Crystal; Space group; Functional; Average volume per atom [Å3/atom]; measured
Li3AgTe2; Cmcm; DFT-r2SCAN; 23.4; -
Mo₄TcP₅; Amm2; DFT-r2SCAN; 14.3; -
boron nitride; P6₃/mmc; r2SCAN+D4; 9.6; volume 9.04 Å³/atom (diffraction)
lithium zinc thiophosphate; I-4; r2SCAN+rVV10; 20.9; volume 20.96 Å³/atom (diffraction)